Relaxed structures from a DFT study of Ca on B's site in BAs (F-43m)

They can include metastable forms and reference structures, such as a clean host or a free molecule. Learned potentials proposed many of the starting structures, and made any amorphous part.

A periodic cell (As27B26Ca, charge +1), relaxed in r2SCAN with forces of up to 0.11 eV/Å left:
54
Lattice="-7.1767 0 7.1767 0 7.1767 7.1767 -7.1767 7.1767 0" pbc="T T T"
Ca -7.179 7.184 0.92
As -3.587 3.59 3.509
As -6.009 6.012 3.504
As -8.342 8.347 3.505
B -2.377 2.383 4.683
B -4.797 4.799 4.682
B -7.175 7.179 4.747
As -5.988 3.63 5.899
As -8.366 5.986 5.947
As -3.63 5.995 5.897
As -10.72 8.363 5.897
As -5.985 8.371 5.948
As -8.362 10.728 5.9
B -4.719 2.454 6.968
B -2.456 4.726 6.969
B -7.163 4.799 7.145
B -9.555 7.189 7.145
B -4.795 7.169 7.145
B -7.188 9.559 7.145
As -8.367 3.602 8.317
As -10.753 5.987 8.318
As -3.598 8.37 8.32
As -5.984 10.756 8.318
As -5.985 5.99 8.351
As -8.365 8.368 8.351
As -10.763 10.767 8.443
As -12.664 8.87 8.594
As -8.861 12.666 8.592
B -9.554 4.8 9.531
B -4.797 9.558 9.532
B -7.136 2.478 9.553
B -4.82 4.825 9.596
B -2.469 7.142 9.555
B -11.882 7.215 9.553
B -7.175 7.179 9.557
B -9.53 9.534 9.596
B -7.214 11.881 9.552
As -8.369 5.986 10.748
As -5.982 8.372 10.749
As -10.714 8.363 10.814
As -8.357 10.715 10.815
As -13.171 10.822 10.816
As -10.814 13.172 10.815
B -7.174 4.823 11.967
B -9.536 7.181 11.962
B -4.815 7.177 11.964
B -7.177 9.537 11.966
B -11.954 9.579 11.959
B -9.574 11.955 11.96
As -8.363 8.363 13.15
As -10.766 10.767 13.157
As -13.169 13.176 13.154
B -9.566 9.568 14.299
B -11.963 11.967 14.299

A periodic cell (As27B26Ca, atomic moments summing to 0.6 μB), relaxed in r2SCAN:
54
Lattice="-7.1767 0 7.1767 0 7.1767 7.1767 -7.1767 7.1767 0" pbc="T T T"
Ca -7.176 7.181 0.893
As -3.587 3.591 3.518
As -5.995 5.997 3.527
As -8.356 8.362 3.527
B -2.387 2.391 4.71
B -4.788 4.791 4.71
B -7.176 7.179 4.753
As -5.994 3.606 5.902
As -8.372 5.983 5.947
As -3.604 5.998 5.901
As -10.747 8.361 5.901
As -5.979 8.376 5.946
As -8.357 10.753 5.902
B -4.738 2.442 6.997
B -2.437 4.74 6.997
B -7.164 4.792 7.141
B -9.564 7.191 7.141
B -4.787 7.168 7.141
B -7.188 9.566 7.141
As -8.368 3.597 8.319
As -10.759 5.986 8.32
As -5.981 5.985 8.344
As -8.37 8.373 8.344
As -3.593 8.373 8.321
As -10.764 10.768 8.341
As -5.984 10.761 8.319
As -12.657 8.877 8.676
As -8.869 12.659 8.674
B -9.555 4.799 9.531
B -7.175 7.179 9.546
B -4.796 9.56 9.532
B -7.165 2.468 9.573
B -4.799 4.804 9.561
B -11.891 7.188 9.573
B -2.46 7.171 9.574
B -9.551 9.555 9.561
B -7.186 11.891 9.573
As -8.367 5.987 10.744
As -5.985 8.37 10.745
As -10.712 8.362 10.793
As -8.357 10.714 10.793
As -13.171 10.822 10.792
As -10.815 13.174 10.793
B -11.954 9.579 11.947
B -9.574 11.956 11.947
B -7.16 4.818 11.958
B -9.538 7.195 11.955
B -4.813 7.163 11.956
B -7.191 9.54 11.958
As -8.362 8.362 13.144
As -10.764 10.767 13.146
As -13.166 13.172 13.145
B -9.567 9.571 14.294
B -11.96 11.964 14.294

A periodic cell (As27B26Ca, charge -1), relaxed in r2SCAN:
54
Lattice="-7.1767 0 7.1767 0 7.1767 7.1767 -7.1767 7.1767 0" pbc="T T T"
Ca -7.444 6.906 0.722
B -2.448 0.028 2.43
B -7.155 4.726 2.432
As -3.58 3.6 3.525
As -5.973 6.01 3.53
As -8.345 8.384 3.53
B -2.378 2.405 4.726
B -4.777 4.8 4.725
B -7.174 7.183 4.752
As -5.981 3.597 5.906
As -8.372 5.983 5.946
As -3.58 6.002 5.915
As -10.757 8.38 5.907
As -5.978 8.38 5.946
As -8.35 10.779 5.915
B -4.725 2.461 7.051
B -7.164 4.789 7.132
B -2.406 4.772 7.064
B -9.568 7.192 7.131
B -4.78 7.172 7.142
B -7.186 9.576 7.144
As -8.365 3.588 8.312
As -10.768 5.993 8.313
As -5.98 5.981 8.337
As -8.377 8.374 8.338
As -3.581 8.373 8.328
As -10.788 10.748 8.273
As -5.984 10.776 8.327
As -12.917 8.619 8.413
As -9.019 12.512 8.944
B -7.14 2.439 9.536
B -9.558 4.798 9.511
B -4.801 4.779 9.538
B -11.921 7.216 9.537
B -7.176 7.18 9.536
B -9.579 9.555 9.536
B -4.79 9.568 9.534
As -8.372 5.986 10.728
As -10.749 8.363 10.737
As -5.985 8.374 10.737
As -13.172 10.787 10.737
As -8.363 10.701 10.799
As -10.829 13.172 10.801
B -7.146 4.791 11.914
B -9.571 7.21 11.913
B -11.96 9.575 11.926
B -4.81 7.175 11.953
B -7.186 9.543 11.958
B -9.58 11.952 11.967
As -8.39 8.371 13.088
As -10.772 10.761 13.143
As -13.153 13.15 13.086
B -9.568 9.568 14.284
B -11.963 11.966 14.284

A periodic cell (As27B26Ca, charge -1), relaxed in r2SCAN:
54
Lattice="-7.1767 0 7.1767 0 7.1767 7.1767 -7.1767 7.1767 0" pbc="T T T"
Ca -7.026 7.576 0.72
B -4.765 7.147 2.434
B -0.035 2.473 2.469
As -3.619 3.585 3.547
As -6.035 5.974 3.542
As -8.397 8.358 3.559
B -4.826 4.78 4.745
B -2.423 2.388 4.75
B -0.012 4.833 4.82
B -7.197 7.178 4.772
B -2.405 7.177 4.775
B -4.793 9.585 4.809
As -6.029 3.58 5.933
As -3.62 5.978 5.928
As -10.797 8.361 5.939
As -8.395 10.766 5.933
As -8.396 5.982 5.963
As -5.997 8.377 5.966
B -4.797 2.417 7.088
B -2.472 4.728 7.082
B -7.19 4.786 7.162
B -9.594 7.189 7.162
B -4.804 7.168 7.154
B -7.207 9.571 7.153
As -8.385 3.585 8.348
As -10.795 5.986 8.346
As -3.601 8.368 8.334
As -10.768 10.791 8.297
As -6.008 10.772 8.334
As -5.997 5.984 8.357
As -8.392 8.379 8.355
As -8.609 12.923 8.428
As -12.531 9.02 8.968
B -4.814 9.561 9.531
B -9.587 4.79 9.552
B -4.794 4.809 9.562
B -2.446 7.144 9.558
B -7.198 7.18 9.556
B -9.575 9.58 9.555
B -7.234 11.917 9.557
As -6 8.374 10.747
As -8.39 5.982 10.752
As -10.734 8.359 10.807
As -8.38 10.752 10.751
As -13.186 10.851 10.834
As -10.802 13.179 10.761
B -4.811 7.153 11.943
B -7.231 9.575 11.92
B -9.59 11.962 11.944
As -8.43 8.4 13.054
As -13.177 13.193 13.15
As -10.78 10.78 13.161
B -9.585 9.572 14.298
B -11.984 11.97 14.306

A periodic cell (As27B26Ca, charge -1), relaxed in r2SCAN:
54
Lattice="-7.1767 0 7.1767 0 7.1767 7.1767 -7.1767 7.1767 0" pbc="T T T"
Ca -7.176 7.182 0.888
As -3.587 3.592 3.529
As -5.982 5.984 3.549
As -8.37 8.374 3.55
B -2.394 2.398 4.734
B -4.781 4.784 4.734
B -7.175 7.179 4.76
As -6.001 3.585 5.903
As -8.377 5.978 5.946
As -3.581 6.002 5.903
As -10.77 8.356 5.903
As -5.973 8.381 5.947
As -8.351 10.774 5.903
B -4.76 2.424 7.012
B -2.416 4.757 7.013
B -7.165 4.784 7.139
B -9.572 7.19 7.139
B -4.779 7.169 7.139
B -7.185 9.574 7.139
As -10.764 10.767 8.245
As -8.372 3.591 8.322
As -10.765 5.982 8.324
As -5.978 5.982 8.337
As -8.373 8.376 8.337
As -3.587 8.377 8.324
As -5.979 10.768 8.322
As -12.637 8.897 8.759
As -8.889 12.64 8.756
B -9.556 4.798 9.533
B -4.782 4.785 9.525
B -7.175 7.179 9.538
B -9.569 9.573 9.525
B -4.795 9.561 9.533
B -7.192 2.458 9.587
B -11.9 7.161 9.587
B -2.452 7.197 9.587
B -7.16 11.9 9.586
As -8.364 5.989 10.743
As -5.987 8.368 10.743
As -10.711 8.362 10.769
As -8.357 10.714 10.767
As -13.17 10.821 10.768
As -10.817 13.173 10.769
B -4.812 7.148 11.949
B -9.54 7.21 11.949
B -11.953 9.58 11.935
B -9.574 11.956 11.935
B -7.145 4.814 11.951
B -7.207 9.544 11.95
As -8.362 8.364 13.142
As -10.763 10.768 13.134
As -13.167 13.172 13.144
B -9.571 9.575 14.288
B -11.956 11.96 14.288

A periodic cell (As64B63Ca, charge -1), relaxed in r2SCAN with forces of up to 0.13 eV/Å left:
128
Lattice="-9.5689 0 9.5689 0 9.5689 9.5689 -9.5689 9.5689 0" pbc="T T T"
Ca -9.37 9.944 0.613
B -0.01 2.474 2.463
B -7.112 9.548 2.454
As -3.59 3.586 3.578
As -5.984 5.981 3.579
As -8.393 8.367 3.576
As -10.765 10.75 3.578
B -2.393 2.391 4.772
B -4.787 4.784 4.776
B -0.009 4.834 4.83
B -11.964 7.177 4.785
B -7.183 7.178 4.773
B -9.567 9.572 4.785
B -4.748 9.56 4.821
B -7.167 11.974 4.809
As -5.984 3.587 5.974
As -8.375 5.982 5.974
As -3.591 5.98 5.972
As -10.766 8.374 5.979
As -5.982 8.371 5.974
As -13.158 10.766 5.974
As -8.37 10.769 5.984
As -10.767 13.16 5.975
B -4.783 2.393 7.171
B -11.963 4.788 7.176
B -7.18 4.788 7.17
B -2.393 4.777 7.166
B -14.358 7.182 7.178
B -9.568 7.179 7.175
B -4.797 7.177 7.165
B -11.962 9.573 7.175
B -7.177 9.57 7.174
B -9.57 11.965 7.174
As -8.387 3.588 8.354
As -10.764 5.982 8.372
As -5.981 5.982 8.363
As -13.16 8.378 8.373
As -8.372 8.375 8.37
As -3.599 8.365 8.359
As -15.552 10.758 8.358
As -10.766 10.769 8.37
As -5.981 10.765 8.371
As -13.157 13.161 8.364
As -8.375 13.162 8.372
As -10.772 15.545 8.362
B -7.115 2.461 9.516
B -4.765 4.809 9.543
B -2.477 7.094 9.545
B -14.356 4.792 9.566
B -9.563 4.789 9.567
B -11.961 7.181 9.568
B -7.176 7.18 9.563
B -14.355 9.578 9.57
B -9.569 9.572 9.567
B -4.787 9.565 9.562
B -11.962 11.966 9.564
B -7.179 11.963 9.566
B -9.576 14.355 9.565
As -15.486 13.227 10.73
As -10.767 3.589 10.751
As -13.157 5.983 10.765
As -8.371 5.991 10.764
As -15.552 8.368 10.754
As -10.766 8.375 10.766
As -5.981 8.373 10.762
As -13.152 10.77 10.764
As -8.373 10.767 10.765
As -3.585 10.757 10.75
As -10.767 13.159 10.763
As -5.981 13.158 10.761
As -13.189 15.52 10.751
As -8.378 15.552 10.755
As -10.978 17.709 10.859
As -17.295 11.402 11.367
B -11.957 4.787 11.959
B -7.167 4.817 11.963
B -14.352 7.183 11.959
B -9.569 7.182 11.961
B -4.786 7.179 11.959
B -11.961 9.572 11.961
B -7.178 9.57 11.959
B -14.331 11.973 11.961
B -9.572 11.963 11.96
B -4.783 11.955 11.95
B -11.964 14.354 11.959
B -7.184 14.354 11.952
B -9.608 16.694 11.981
B -12.003 19.095 11.974
As -10.765 5.987 13.162
As -13.153 8.374 13.162
As -8.375 8.377 13.16
As -15.478 10.748 13.226
As -10.766 10.767 13.158
As -5.98 10.764 13.155
As -17.953 13.239 13.232
As -13.149 13.16 13.161
As -8.375 13.159 13.156
As -10.762 15.522 13.18
As -15.549 15.566 13.164
As -13.183 17.949 13.18
B -11.959 7.181 14.349
B -7.182 11.958 14.348
B -7.18 7.187 14.363
B -9.571 9.572 14.354
B -4.795 9.565 14.361
B -11.96 11.964 14.357
B -9.576 14.349 14.357
B -14.354 14.359 14.355
As -10.762 13.174 15.533
As -15.546 17.953 15.546
As -10.766 8.375 15.553
As -13.159 10.762 15.552
As -8.376 10.764 15.551
As -15.547 13.167 15.564
As -17.951 15.569 15.569
As -13.159 15.555 15.554
B -11.989 9.574 16.716
B -9.597 11.99 16.704
B -19.13 16.751 16.747
B -16.735 19.116 16.726
B -14.351 11.968 16.751
B -16.746 14.366 16.753
As -10.852 10.832 17.822
As -13.174 13.178 17.95
As -17.906 17.909 17.9
As -15.541 15.545 17.952
B -11.986 11.981 19.1
B -16.734 16.732 19.108

A periodic cell (As64B63Ca, charge +1), relaxed in r2SCAN with forces of up to 0.11 eV/Å left:
128
Lattice="-9.5689 0 9.5689 0 9.5689 9.5689 -9.5689 9.5689 0" pbc="T T T"
B -4.785 4.785 -0.001
Ca -9.574 9.584 0.821
As -3.589 3.589 3.569
As -5.981 5.98 3.57
As -8.391 8.389 3.579
As -10.751 10.747 3.58
B -4.812 0.006 4.806
B -2.394 2.393 4.76
B -9.561 4.76 4.804
B -4.784 4.785 4.769
B -0.007 4.812 4.806
B -11.969 7.169 4.804
B -7.177 7.177 4.758
B -9.57 9.569 4.792
B -4.759 9.56 4.806
B -7.169 11.969 4.806
As -5.979 3.59 5.964
As -8.375 5.989 5.967
As -3.589 5.979 5.964
As -10.767 8.371 5.986
As -5.989 8.374 5.966
As -13.151 10.763 5.967
As -8.372 10.766 5.987
As -10.763 13.15 5.966
B -4.774 2.395 7.154
B -11.961 4.778 7.184
B -7.174 4.797 7.152
B -2.395 4.773 7.153
B -14.36 7.178 7.184
B -9.567 7.178 7.174
B -4.798 7.173 7.152
B -11.961 9.572 7.173
B -7.178 9.565 7.173
B -9.573 11.96 7.173
B -4.778 11.96 7.185
B -7.179 14.36 7.185
As -8.374 3.611 8.344
As -3.612 8.372 8.344
As -15.528 10.761 8.345
As -10.762 15.527 8.344
As -10.764 5.983 8.37
As -5.987 5.987 8.354
As -13.154 8.374 8.37
As -8.374 8.373 8.37
As -10.765 10.764 8.37
As -5.984 10.762 8.37
As -13.151 13.151 8.355
As -8.375 13.153 8.37
B -7.073 2.496 9.477
B -4.784 4.786 9.518
B -2.498 7.07 9.477
B -9.559 4.792 9.562
B -11.958 7.18 9.568
B -7.177 7.177 9.563
B -14.345 9.579 9.562
B -9.569 9.569 9.568
B -4.792 9.558 9.562
B -11.961 11.961 9.563
B -7.18 11.957 9.567
B -9.579 14.345 9.562
As -10.759 3.598 10.748
As -15.54 8.377 10.746
As -3.598 10.759 10.748
As -8.377 15.54 10.746
As -13.155 5.983 10.76
As -8.373 5.989 10.763
As -10.764 8.374 10.765
As -5.989 8.372 10.763
As -13.149 10.765 10.763
As -8.374 10.764 10.765
As -10.765 13.149 10.763
As -15.481 13.226 10.762
As -5.984 13.154 10.76
As -13.222 15.484 10.762
As -17.461 11.245 11.084
As -11.235 17.472 11.069
B -9.544 2.458 11.993
B -11.953 4.788 11.956
B -7.17 4.807 11.964
B -14.35 7.184 11.956
B -9.568 7.18 11.961
B -4.805 7.17 11.963
B -2.46 9.541 11.991
B -16.681 9.593 11.988
B -11.958 9.571 11.961
B -7.18 9.568 11.962
B -14.331 11.968 11.963
B -9.57 11.958 11.962
B -4.788 11.954 11.956
B -11.967 14.333 11.963
B -7.184 14.35 11.956
B -9.595 16.681 11.985
As -10.764 5.987 13.158
As -13.151 8.373 13.157
As -8.374 8.374 13.159
As -15.493 10.778 13.215
As -10.763 10.762 13.16
As -5.986 10.764 13.157
As -13.149 13.15 13.175
As -17.929 13.215 13.216
As -8.373 13.151 13.157
As -10.778 15.495 13.213
As -15.557 15.558 13.175
As -13.215 17.929 13.216
B -11.957 7.181 14.35
B -7.184 7.185 14.364
B -9.568 9.569 14.354
B -11.953 11.953 14.363
B -7.18 11.957 14.35
B -14.354 14.352 14.36
As -10.762 8.375 15.551
As -13.154 10.762 15.558
As -8.374 10.762 15.551
As -15.544 13.163 15.57
As -10.762 13.155 15.556
As -13.163 15.544 15.568
As -17.946 15.554 15.559
As -15.554 17.946 15.559
B -9.56 7.176 16.736
B -11.963 9.574 16.733
B -7.177 9.559 16.737
B -9.575 11.964 16.733
As -10.799 10.798 17.894
As -17.921 17.92 17.907
As -13.168 13.167 17.955
As -15.543 15.543 17.954
B -11.97 11.97 19.112
B -16.738 16.738 19.111

A periodic cell (As64B63Ca, atomic moments summing to 0.6 μB), relaxed in r2SCAN with forces of up to 0.26 eV/Å left:
128
Lattice="-9.5689 0 9.5689 0 9.5689 9.5689 -9.5689 9.5689 0" pbc="T T T"
Ca -9.552 9.559 0.815
As -3.59 3.59 3.574
As -5.981 5.98 3.573
As -8.383 8.383 3.582
As -10.757 10.757 3.585
B -2.397 2.395 4.768
B -4.785 4.786 4.774
B -11.968 7.171 4.796
B -7.176 7.175 4.766
B -9.57 9.569 4.789
B -4.754 9.567 4.811
B -7.172 11.967 4.796
As -5.98 3.59 5.969
As -8.374 5.982 5.97
As -3.589 5.981 5.97
As -10.768 8.371 5.983
As -5.985 8.374 5.969
As -13.157 10.763 5.97
As -8.371 10.767 5.982
As -10.763 13.154 5.969
B -4.775 2.395 7.16
B -11.962 4.781 7.18
B -7.176 4.795 7.16
B -2.393 4.775 7.158
B -14.357 7.175 7.18
B -9.566 7.177 7.172
B -4.795 7.178 7.159
B -11.961 9.572 7.172
B -7.177 9.567 7.173
B -9.573 11.961 7.173
B -4.781 11.962 7.182
B -7.176 14.356 7.181
As -8.377 3.601 8.346
As -3.599 8.376 8.347
As -15.535 10.76 8.346
As -10.76 15.536 8.345
As -10.763 5.981 8.369
As -5.983 5.984 8.357
As -13.156 8.374 8.369
As -8.373 8.373 8.368
As -10.765 10.764 8.37
As -5.981 10.762 8.371
As -13.154 13.156 8.357
As -8.375 13.155 8.37
B -7.084 2.484 9.485
B -4.786 4.785 9.527
B -2.484 7.083 9.487
B -9.56 4.79 9.562
B -11.959 7.179 9.566
B -7.176 7.178 9.561
B -14.348 9.577 9.563
B -9.569 9.569 9.567
B -4.787 9.56 9.563
B -11.962 11.962 9.561
B -7.179 11.958 9.566
B -9.577 14.349 9.563
As -10.766 3.597 10.748
As -15.542 8.371 10.747
As -3.594 10.767 10.747
As -15.496 13.212 10.736
As -13.214 15.493 10.737
As -8.37 15.542 10.746
As -13.155 5.983 10.761
As -8.371 5.987 10.759
As -10.765 8.373 10.764
As -5.986 8.372 10.76
As -13.152 10.768 10.761
As -8.373 10.764 10.764
As -10.767 13.152 10.761
As -5.982 13.154 10.761
As -17.471 11.242 11.115
As -11.249 17.462 11.122
B -9.562 2.464 12.002
B -11.955 4.79 11.958
B -7.172 4.799 11.956
B -14.349 7.183 11.958
B -9.566 7.18 11.96
B -4.799 7.171 11.956
B -16.674 9.58 12.001
B -11.959 9.572 11.959
B -7.178 9.568 11.96
B -2.462 9.562 12.001
B -14.341 11.967 11.955
B -9.571 11.96 11.959
B -4.788 11.955 11.957
B -11.968 14.34 11.956
B -7.183 14.349 11.957
B -9.579 16.674 12
As -10.763 5.988 13.159
As -13.151 8.375 13.159
As -8.373 8.374 13.158
As -15.493 10.765 13.209
As -10.764 10.764 13.158
As -5.985 10.763 13.159
As -17.943 13.213 13.208
As -13.152 13.151 13.162
As -8.375 13.152 13.159
As -10.765 15.494 13.209
As -15.555 15.554 13.162
As -13.213 17.942 13.208
B -9.572 4.814 14.377
B -11.956 7.182 14.353
B -7.18 7.18 14.358
B -9.569 9.57 14.353
B -4.813 9.571 14.376
B -11.957 11.957 14.359
B -7.181 11.957 14.352
B -9.568 14.324 14.379
B -14.354 14.352 14.352
As -10.761 8.377 15.554
As -13.149 10.763 15.559
As -8.377 10.762 15.554
As -10.762 13.149 15.558
As -15.545 13.16 15.559
As -13.161 15.544 15.559
As -17.943 15.553 15.555
As -15.553 17.944 15.554
B -11.96 9.586 16.739
B -9.585 11.962 16.739
B -19.122 16.739 16.73
B -16.739 19.124 16.73
As -10.79 10.792 17.916
As -15.537 15.537 17.949
As -17.905 17.908 17.891
As -13.168 13.169 17.95
B -11.976 11.978 19.107
B -14.354 14.354 19.136
B -16.73 16.731 19.104

A periodic cell (As27B26Ca, charge -1), relaxed in r2SCAN with forces of up to 0.14 eV/Å left:
54
Lattice="-7.1767 0 7.1767 0 7.1767 7.1767 -7.1767 7.1767 0" pbc="T T T"
Ca -6.468 6.446 0.256
B -0.03 2.412 2.393
As -3.59 3.571 3.532
As -6.003 5.98 3.513
As -8.381 8.365 3.531
B -4.734 0.028 4.728
B -0.044 4.721 4.73
B -4.798 4.778 4.717
B -7.185 7.166 4.732
B -2.397 2.381 4.753
As -5.982 3.573 5.918
As -8.361 5.957 5.926
As -3.594 5.962 5.918
As -5.977 8.342 5.927
As -10.771 8.383 5.958
As -8.398 10.755 5.959
B -4.754 2.45 7.149
B -2.463 4.736 7.147
B -7.17 4.762 7.136
B -4.782 7.15 7.136
B -9.557 7.161 7.124
B -7.183 9.537 7.125
As -8.367 3.548 8.312
As -10.745 5.956 8.309
As -5.976 5.956 8.329
As -8.368 8.347 8.335
As -3.569 8.348 8.312
As -5.977 10.723 8.309
As -10.774 10.759 8.328
As -13.056 8.613 8.451
As -8.63 13.038 8.457
B -9.56 4.756 9.518
B -4.79 4.772 9.544
B -7.167 7.148 9.537
B -11.941 7.207 9.534
B -9.568 9.547 9.531
B -4.776 9.54 9.518
B -7.231 11.919 9.532
B -2.43 7.192 9.575
As -8.376 5.953 10.726
As -10.728 8.325 10.737
As -5.972 8.355 10.728
As -13.197 10.723 10.723
As -8.346 10.706 10.737
As -10.738 13.179 10.723
B -9.539 7.165 11.942
B -11.951 9.519 11.913
B -7.186 9.517 11.943
B -9.538 11.929 11.914
As -12.633 12.616 12.551
As -10.653 10.631 13.099
As -8.234 8.209 13.154
B -9.467 9.447 14.281
B -11.829 11.806 14.274

A periodic cell (As27B26Ca, charge +1), relaxed in r2SCAN with forces of up to 0.18 eV/Å left:
54
Lattice="-7.1767 0 7.1767 0 7.1767 7.1767 -7.1767 7.1767 0" pbc="T T T"
B -2.439 0.135 2.413
B -4.775 2.449 2.365
As -3.572 3.64 3.553
As -5.984 6.025 3.557
As -8.364 8.412 3.58
B -4.722 0.19 4.735
B -4.784 4.817 4.75
B -7.166 2.362 4.812
B -2.355 2.477 4.762
B -9.532 4.762 4.796
B -7.179 7.2 4.763
As -5.971 3.617 5.944
As -3.59 6.023 5.94
As -8.356 5.996 5.959
As -5.971 8.386 5.953
As -10.711 8.464 5.965
As -8.329 10.836 5.975
B -4.741 2.482 7.129
B -11.851 4.741 7.11
B -2.406 4.827 7.144
B -9.551 7.207 7.138
B -7.172 9.584 7.146
B -7.166 4.796 7.153
B -4.784 7.192 7.16
Ca -6.826 13.57 7.447
As -8.358 3.586 8.33
As -10.742 6.009 8.326
As -5.978 5.995 8.343
As -8.36 8.39 8.346
As -3.602 8.412 8.334
As -5.99 10.784 8.325
As -13.025 8.559 8.389
As -10.763 10.772 8.365
As -8.823 12.917 8.771
B -7.179 2.399 9.53
B -9.546 4.802 9.522
B -4.817 4.777 9.536
B -11.941 7.223 9.534
B -7.158 7.198 9.54
B -9.559 9.562 9.559
B -7.203 11.933 9.619
As -8.363 6.007 10.723
As -5.979 8.429 10.716
As -13.184 10.715 10.706
As -10.745 8.357 10.755
As -8.356 10.702 10.803
As -10.807 13.109 10.805
B -7.14 4.789 11.86
B -9.547 7.204 11.936
B -11.948 9.565 11.931
As -12.661 12.849 12.631
As -10.683 10.684 13.144
As -8.294 8.277 13.163
B -9.493 9.511 14.313

A periodic cell (As27B26Ca, charge +1), relaxed in r2SCAN with forces of up to 0.14 eV/Å left:
54
Lattice="-7.1767 0 7.1767 0 7.1767 7.1767 -7.1767 7.1767 0" pbc="T T T"
B -4.846 7.174 2.335
B -4.709 2.386 2.386
B -9.553 7.169 2.441
B -7.016 4.715 2.454
As -3.532 3.595 3.587
As -5.939 5.98 3.619
As -8.339 8.377 3.594
B -6.984 2.426 4.741
B -9.598 4.817 4.818
B -4.709 4.794 4.795
B -11.937 7.179 4.79
B -7.163 7.17 4.793
B -9.542 9.566 4.8
As -5.913 3.614 5.992
As -8.364 5.987 5.982
As -3.54 6.013 6
As -10.756 8.375 5.98
As -5.969 8.375 5.976
As -8.335 10.765 5.984
Ca -0.889 7.101 7.01
B -9.585 2.478 7.155
B -11.98 4.816 7.178
B -7.16 4.791 7.166
B -9.565 7.178 7.174
B -4.769 7.182 7.175
B -11.969 9.536 7.183
B -7.16 9.56 7.186
B -9.561 11.902 7.222
As -13.217 8.374 8.333
As -3.536 8.354 8.343
As -8.352 3.601 8.366
As -10.774 5.991 8.361
As -5.968 5.986 8.364
As -8.367 8.368 8.363
As -10.819 10.716 8.368
As -5.934 10.729 8.366
As -8.579 12.713 8.851
B -9.604 9.528 9.538
B -9.557 4.807 9.553
B -4.792 4.784 9.571
B -7.159 7.189 9.558
B -14.331 9.579 9.568
As -10.864 8.354 10.68
As -5.911 8.357 10.721
As -8.349 5.993 10.751
As -8.45 10.716 10.809
As -13.174 10.77 10.755
As -10.797 13.166 10.783
B -9.604 7.239 11.847
B -11.974 9.581 11.95
B -14.309 11.968 11.955
As -8.718 8.932 12.616
As -13.102 13.154 13.111
As -10.831 10.818 13.177

A periodic cell (As27B26Ca, charge +1), relaxed in r2SCAN with forces of up to 0.18 eV/Å left:
54
Lattice="-7.1767 0 7.1767 0 7.1767 7.1767 -7.1767 7.1767 0" pbc="T T T"
B -2.397 0.079 2.428
B -4.748 2.422 2.388
B -7.084 4.775 2.428
As -3.555 3.615 3.59
As -5.953 6.002 3.599
As -8.349 8.396 3.6
B -4.714 0.077 4.735
B -7.079 2.46 4.73
B -9.565 4.79 4.813
B -4.746 4.802 4.796
B -7.172 7.178 4.792
B -9.547 9.602 4.799
B -4.787 9.568 4.783
As -5.947 3.609 5.983
As -8.364 5.988 5.984
As -3.574 6.014 6.004
As -10.742 8.398 5.982
As -5.975 8.376 5.98
As -8.335 10.777 6.005
Ca -0.649 6.621 6.864
B -9.57 2.446 7.189
B -11.917 4.787 7.188
B -7.167 4.791 7.175
B -9.561 7.182 7.176
B -4.781 7.19 7.192
B -12.017 9.508 7.177
B -7.159 9.569 7.194
B -9.64 11.88 7.241
As -13.248 8.286 8.304
As -8.354 3.598 8.376
As -10.756 5.995 8.376
As -5.976 5.984 8.37
As -8.367 8.373 8.37
As -3.573 8.388 8.357
As -10.859 10.669 8.373
As -5.959 10.775 8.359
As -8.749 12.761 8.901
B -11.994 7.192 9.53
B -14.335 9.542 9.538
B -9.546 4.806 9.573
B -4.804 4.768 9.569
B -7.156 7.195 9.565
B -9.584 9.544 9.565
As -10.816 8.361 10.717
As -5.944 8.398 10.725
As -13.17 10.726 10.73
As -8.345 6.006 10.763
As -8.385 10.749 10.772
As -10.778 13.146 10.771
B -9.585 7.245 11.91
B -14.283 11.955 11.927
As -8.554 8.733 12.867
As -12.859 13.031 12.933
As -10.777 10.764 13.172

A periodic cell (As27B26Ca, charge +1), relaxed in HSE06:
54
Lattice="-7.1767 0 7.1767 0 7.1767 7.1767 -7.1767 7.1767 0" pbc="T T T"
Ca -7.178 7.183 0.923
As -3.588 3.591 3.51
As -6.01 6.012 3.512
As -8.342 8.347 3.513
B -2.379 2.385 4.687
B -4.796 4.797 4.688
B -7.176 7.179 4.752
As -5.992 3.63 5.899
As -8.37 5.984 5.941
As -3.631 5.998 5.897
As -10.72 8.361 5.897
As -5.981 8.375 5.941
As -8.36 10.728 5.9
B -4.72 2.454 6.971
B -2.456 4.726 6.972
B -7.166 4.8 7.144
B -9.555 7.187 7.145
B -4.797 7.172 7.145
B -7.185 9.558 7.144
As -8.366 3.602 8.315
As -10.754 5.987 8.316
As -5.987 5.991 8.346
As -8.365 8.368 8.346
As -3.597 8.371 8.316
As -5.985 10.756 8.316
As -10.764 10.768 8.457
As -12.658 8.876 8.6
As -8.869 12.66 8.598
B -9.555 4.799 9.531
B -4.795 9.559 9.53
B -7.138 2.477 9.554
B -4.824 4.829 9.598
B -2.467 7.145 9.554
B -11.885 7.213 9.554
B -7.176 7.18 9.554
B -9.528 9.53 9.598
B -7.213 11.883 9.553
As -8.368 5.986 10.742
As -5.982 8.373 10.742
As -10.717 8.36 10.812
As -8.355 10.716 10.812
As -13.172 10.819 10.813
As -10.811 13.175 10.811
B -7.174 4.823 11.966
B -9.536 7.18 11.961
B -4.816 7.178 11.961
B -7.177 9.535 11.965
B -11.949 9.584 11.958
B -9.577 11.952 11.957
As -8.357 8.356 13.15
As -10.763 10.768 13.164
As -13.169 13.178 13.151
B -9.561 9.565 14.297
B -11.966 11.969 14.298
